DFT results

* Zr3SiC (Pm-3m): MACE-MPA-0 (machine-learned potential) volume per atom 18 Å³ per atom
* Co3 Rh2 Ta3 (Amm2): SevenNet-0 (machine-learned potential) volume per atom 14 Å³ per atom
* L12 Pt<sub>3</sub>Al, -1.2% biaxial strain in the (001) plane: OFR2 volume per atom 14 Å³ per atom
* Fe1 Ga1 La2 O6 (R-3): PBE0 (remark: not the ground state) volume per atom 12 Å³ per atom
* Hf1 S6 Ti2 (P-31m), -1% biaxial strain in the (0001) plane: r2SCAN+D3(BJ) volume per atom 20 Å³ per atom
* Ag1 Al2 Cu1 Te4 (I-42m): HSE06 volume per atom 29 Å³ per atom
* Mg2 Ti1 (P6/mmm): MACE-MPA-0 (machine-learned potential) volume per atom 20 Å³ per atom
* Si7C (P-4m2), +0.5% biaxial strain in the (001) plane: CHGNet 0.3.0 (machine-learned potential) (remark: doubtful: it relaxed to a cell whose proportions differ from the given one's by over 8%) volume per atom 17 Å³ per atom
* Cs2PtP2 (Cmcm): SCAN+rVV10 volume per atom 31 Å³ per atom
* Ag2 Te4 Ti1 Zn1 (I-4): HSE06 volume per atom 31 Å³ per atom
* As1 F6 Tl1 (R-3), -1.5% biaxial strain in the (11-20) plane: r2SCAN volume per atom 15 Å³ per atom
* Cr1 Nb5 (Cmmm): HSE06 volume per atom 17 Å³ per atom
* Sr2LuPO6 (Fm-3m), started as Fm-3m: HSE06 volume per atom 12 Å³ per atom
* As3 Na1 Zn4 (R-3m): r2SCAN volume per atom 20 Å³ per atom; vs measured: volume 20.61 Å³/atom (200 K, diffraction)
* C1 Ge5 Si2 (Pmm2): r2SCAN volume per atom 19 Å³ per atom
* Br1 Ca1 H1 O1 (P6<sub>3</sub>mc): LDA volume per atom 16 Å³ per atom